zinc-blende BP [F-43m], uniaxial strain ε = +2.4% along [001] by DFT (LDA) → V/N 11.5 Å³ per atom [measured: unstrained BP (F-43m): volume = 11.68 Å³/atom (diffraction)]
B2 PdCu [Pm-3m], +1.2% biaxial strain in the (001) plane by SevenNet-0 (machine-learned potential) → E(ε) − E(0) 0.102 meV atom⁻¹, average in-plane stress (σxx + σyy)/2 (tensile > 0) 0.111 GPa
Al3P2Sb [I-4m2], under biaxial strain of +0.8% in the (001) plane by DFT-PBEsol → V/N 23.3 Å³ per atom
wurtzite OZn [P63mc], uniaxial strain ε = +2.25% along [0001] by DFT-PBEsol → avg. transverse strain εT -0.764 %
zinc-blende AsB, under 3 GPa pressure by DFT-PBEsol → bulk modulus K 153 GPa [measured: AsB (cubic, F-43m) at ambient pressure: bulk modulus = 148 GPa]
NiRuSi2Zr [I-4m2] by AM05 (remark: doubtful: it includes the strain energy of another functional's geometry) → formation energy per atom -0.86 eV/atom
AlRu2Ti [P4/mmm] by DFT-r2SCAN → formation energy per atom -0.83 eV/atom
TaSiC2 [P-4m2] by DFT-r2SCAN → V/N 12.3 Å³ per atom
rock-salt BaSe by PET-OMAD-S (machine-learned potential) → bulk modulus K 39 GPa [measured: bulk modulus = 36 GPa (rock-salt)]
half-Heusler AsCoTi by DFT-PBEsol → theoretical density 7.107 g/cm³, avg. NN distance rNN 2.398 angstrom, a 5.538 angstrom, mean distance between the arsenic site and the 4 closest atoms 2.398 angstrom
Al2AsP [P-4m2], under biaxial strain of +3% in the (001) plane by DFT-PBEsol → calculated energy gap 1.06 eV
scheelite-type KO4Tc by DFT-PBEsol → bulk modulus K 22 GPa
L12 AuCu3 [Pm-3m] by DFT-PBEsol (remark: without LO-TO splitting) → highest phonon wavenumber at q = 0 (without LO–TO splitting) 224 cm-1
CaMgO6Si2 [R-3] by PET-OMAD-S (machine-learned potential) → Hill-averaged shear modulus GH 88.41 GPa, polycrystalline Young's modulus (Hill) 218.8 GPa, C11 360.9 GPa, C12 90.09 GPa, C13 38.00 GPa, C33 236.3 GPa [measured: CaMgO6Si2 (clinopyroxene, C2/c): shear modulus = 67 GPa (298 K); CaMgO6Si2 (diopside, C2/c): Young's modulus = 170 GPa (sintered bioceramic)]
wurtzite ZnS [P63mc], +2.25% biaxial strain in the (0001) plane by HSE06@PBE → calculated energy gap 3.32 eV [measured: unstrained ZnS (2H, P63mc): band gap = 3.91 eV (2 K, gap at Gamma)]
MgO2Zn [P4/mmm], [001]–[100] shear strain: +3% by DFT-PBE → calculated smallest direct gap 2.833 eV [measured: MgO2Zn (alloy, P63mc): band gap = 4.5 eV (film)]
zinc-blende BeSe [F-43m], under biaxial strain of -2.25% in the (001) plane by AM05 → average electron effective mass 0.34 m_0
Zr2N2S [P-3m1], +2% biaxial strain in the (0001) plane by DFT-PBEsol → bulk modulus K 150 GPa
w-BN [P63mc] by PBE+D2 → reciprocal of the direction-averaged inverse hole effective mass 0.698 m_0
B1 ClLi, under 2 GPa pressure by DFT-PBE → reciprocal of the direction-averaged inverse hole effective mass 1.139 m_0
rock-salt RbH [Fm-3m] by DFT-PBEsol → V/N 26.0 Å³ per atom [measured: volume = 27.35 Å³/atom (298 K, diffraction)]
L12 NbRh3 by PET-OMAD-S (machine-learned potential) → Hill-averaged shear modulus GH 145.6 GPa, polycrystalline Young's modulus (Hill) 365.5 GPa, C11 390.5 GPa, C12 178.4 GPa, C44 179.9 GPa, νH 0.256
hcp Os, [0001]–[1-100] shear strain: +2.25% by DFT-PBEsol → DOS within ~0.2 eV of EF 0.591 states/eV per atom, Fermi-surface average of vF 7.978 10⁵ m/s, directionally averaged bare plasma frequency 8.583 eV, (ρλ)_avg over directions 5.474 10⁻¹⁶ Ω m², E(ε) − E(0) 5.980 meV atom⁻¹, shear stress σs 6.128 GPa
B1 MgSe by revPBE+D3(BJ) → V/N 20.1 Å³ per atom
Al2Ta3Ti3 [R32] by PET-OMat-S (machine-learned potential) → V/N 17.1 Å³ per atom
BGaPSb [P3m1] by HSEsol → calculated smallest direct gap 1.581 eV
Hf2Ge [I4/mcm], -0.75% biaxial strain in the (001) plane by DFT-r2SCAN → V/N 19.0 Å³ per atom
fluorite-type H2La [Fm-3m] by DFT-PBEsol → V/N 14.6 Å³ per atom [measured: volume = 15.17 Å³/atom (diffraction)]
2H-S2Sn, -3% (0001) biaxial strain, out-of-plane dimension fixed by PBE+D3(BJ) → average electron effective mass 0.35 m_0
beta-Sn [I41/amd], under 4 GPa pressure by DFT-PBEsol → phonon contribution to the basal-plane electrical resistivity at 300 K 6.476 uOhm cm, phonon-limited electrical resistivity ρc at 300 K 9.921 uOhm cm, electron-phonon coupling constant λ 0.622, electronic MFP λe (T = 300 K) 12.07 nm [measured: Sn (I41/amd) at ambient pressure: electron–phonon coupling constant = 0.72 (tunnelling); Sn (tetragonal, I41/amd) at ambient pressure: resistivity = 13.3 μΩ cm (along c, 298 K); Sn (β, I41/amd) at ambient pressure: resistivity = 9.9 μΩ cm (single crystal, in the basal plane, 298 K)]
C2HfSi [P-4m2] by DFT-PBEsol → formation energy per atom 0.05 eV/atom
TaWN [P3m1] by DFT-PBE → DOS within ~0.2 eV of EF 0.609 states/eV per atom, Fermi-surface average of vF 6.007 10⁵ m/s, directionally averaged bare plasma frequency 7.055 eV, bare in-plane plasma frequency ωp,ab 6.668 eV, ωp ∥ c 7.771 eV, (ρλ)_avg over directions 6.516 10⁻¹⁶ Ω m²